NbW3S3Se5 (space group P3m1) by rev-vdW-DF2 => volume 19.8 Å³ per atom
ZrAgGe (space group I4/mmm, tetragonal) by PET-OMat-S (machine-learned potential) => volume 18.8 Å³ per atom
TaCo₂Al₅ (space group I4/mmm, tetragonal), at p = 1.5 GPa by r²SCAN => volume 13.3 Å³ per atom
Li₅NBr₂ (space group Immm, orthorhombic), +1.5% equibiaxial strain in (001) by PBEsol => volume 17.2 Å³ per atom
C2H8ClN5O (space group P-1), -1.5% uniaxial strain along [001] by HSE06+D3(BJ) => volume 9.7 Å³ per atom [measured: unstrained C2H8ClN5O (P-1): volume = 9.67 Å³/atom (120 K, diffraction)]
C₇H₃ClN₂O₂ (space group P-1, triclinic), +0.8% [010] uniaxial strain by rVV10 => volume 12.1 Å³ per atom [measured: unstrained C7H3ClN2O2 (P-1): volume = 12.91 Å³/atom (294 K, diffraction)]
perfluoronaphthalene (C₁₀F₈), at p = 1 GPa by r2SCAN+D3(BJ) => volume 11.2 Å³ per atom [measured: C10F8 (P21/c) at ambient pressure: volume = 11.76 Å³/atom (100 K, diffraction)]
InLaAu₂Zn₂ (space group C2/m, monoclinic) by SevenNet-l3i5 (machine-learned potential) => volume 21.5 Å³ per atom
NiLi₈ (space group I4/mmm, tetragonal) by r²SCAN (remark: doubtful) => volume 17.0 Å³ per atom
Ti₃Mo₄ (space group I4/mmm, tetragonal), -1.6% equibiaxial strain in (001) by HSEsol => volume 15.2 Å³ per atom
Ga₆As₃Sb₂Bi (space group C2/m, monoclinic) by SevenNet-0 (machine-learned potential) => volume 22.6 Å³ per atom
Sr₂PdAg (space group P2₁/m, monoclinic) by PBEsol => volume 28.1 Å³ per atom
W2Ta3Ni (space group Cm) by HISS => volume 16.1 Å³ per atom
Ni₆BBi₂ (space group Fm-3m, cubic), -1% [110] uniaxial strain by PBEsol => volume 12.8 Å³ per atom
HfNiC2 (space group P4/nmm) by PBEsol => volume 9.9 Å³ per atom
Y₂Ir₂Co (space group Immm, orthorhombic), at p = 10 GPa by N12 => volume 17.6 Å³ per atom